Calculated properties

crystal & space group & method & result & expt. \\
\hline
Cs2AgAlAs2 & P42/m & HSE & theoretical least direct gap 2.26 eV & - \\
monoclinic Co2MnO5(OH) & Cm & HSE & theoretical least direct gap 0.99 eV & - \\
orthorhombic Sr2PdO3 (strontium palladium oxide) & Immm & HSE & theoretical least direct gap 2.31 eV & - \\
Sr4Mn2NCl9 & P-421m & r2SCAN+U+rVV10 & theoretical least direct gap 1.23 eV & - \\
orthorhombic GdIn3O6 (gadolinium indium oxide) & Ibca & r²SCAN & theoretical least direct gap 2.05 eV & - \\
monoclinic CdCr2S3 (cadmium chromium sulfide) & Cc & HSE & theoretical least direct gap 0.76 eV & - \\
orthorhombic PtAlNbO6 (platinum aluminum niobium oxide) & Pbcn & r²SCAN & theoretical least direct gap 1.82 eV & - \\
Al2SiO5 & Cmcm & HSE & theoretical least direct gap 7.71 eV; density 3.67 g/cm³; energy above competing phases 110 meV/atom & Al2SiO5 (Pnma): band gap = 9.1 eV (single crystal, XPS valence edge plus core-level electron energy loss onset); Al2SiO5 (andalusite, Pnnm): density = 3.15 g/cm³ (specific gravity of mineral) \\
KBaFe3O6 & P21 & r2SCAN+U & theoretical least direct gap 2.95 eV & - \\
monoclinic Ag4WO5 (silver tungsten oxide) & C2/m & HSE & theoretical least direct gap 2.54 eV; theoretical band gap with spin-orbit coupling 2.50 eV; density 7.31 g/cm³; energy above competing phases 63 meV/atom & - \\
Ti2WO6 & P21/c & r2SCAN+U & theoretical least direct gap 0.88 eV & - \\
monoclinic Al2CO5 & P2 & r2SCAN+rVV10 & theoretical least direct gap 5.44 eV & - \\
monoclinic Cs6LiTl5Sn7 intermetallic & Cm & HSE & theoretical least direct gap 1.25 eV; theoretical band gap with spin-orbit coupling 1.09 eV & - \\
tetragonal Ba2ScSi2O7Br & P4bm & HSE & theoretical least direct gap 5.97 eV; density 4.48 g/cm³; energy above competing phases 47 meV/atom & - \\
K2Ca(SO4)2·H2O & P21/m & HSE & theoretical least direct gap 7.60 eV & - \\
Mg2MnWN4 & Pmn21 & HSE & theoretical least direct gap 3.99 eV; density 5.51 g/cm³ & - \\
orthorhombic Al2SeF4 & Cmcm & r2SCAN+rVV10 & theoretical least direct gap 2.82 eV & - \\
AlO(OH) & Pmn21 & HSE & theoretical least direct gap 7.86 eV & - \\
orthorhombic BaCaSi (barium calcium silicide) & Pnma & HSE & theoretical least direct gap 0.64 eV & - \\
tetragonal Ca2Al2SiO6(OH)2 & I-42m & HSE & theoretical least direct gap 6.53 eV & - \\
monoclinic FeGa3O6 (iron gallium oxide) & C2/c & HSE & theoretical least direct gap 3.96 eV & Ga1.5Fe0.5O3 (alloy, C2/m): smallest direct gap = 3.68 eV (film, doped, optical transmission) \\
NaCaP & P-62m & LAK & theoretical least direct gap 1.31 eV & - \\
monoclinic NiNbF8 (nickel niobium fluoride) & P2_1 & r2SCAN+U+rVV10 & theoretical least direct gap 1.30 eV & - \\
tetragonal AgCuZnGeTe4 & I-4 & HSE & theoretical least direct gap 0.37 eV; theoretical band gap with spin-orbit coupling 0.13 eV & - \\
tetragonal CdFe2S4 (cadmium iron sulfide) & I-42m & HSE & theoretical least direct gap 1.83 eV & - \\
orthorhombic SiP2N4S & Pmmn & r2SCAN+rVV10 & theoretical least direct gap 2.18 eV & - \\
tetragonal ScGa2N3 (scandium gallium nitride) & I4/mmm & r²SCAN & theoretical least direct gap 1.36 eV & - \\
CaMgSi & F-43m & HSE & theoretical least direct gap 1.69 eV & CaMgSi (Pnma): band gap = 0.26 eV (photoemission) \\
monoclinic Na9In6VS16 (sodium indium vanadium sulfide) & P2 & HSE & theoretical least direct gap 2.41 eV; density 2.94 g/cm³ & - \\
triclinic MgMo2O7 (magnesium molybdenum oxide) & P-1 & HSE & theoretical least direct gap 3.79 eV & - \\
Li5BiO & P21/c & r²SCAN & theoretical least direct gap 1.69 eV & - \\
KrF2 & P212121 & HSE & theoretical least direct gap 5.26 eV & - \\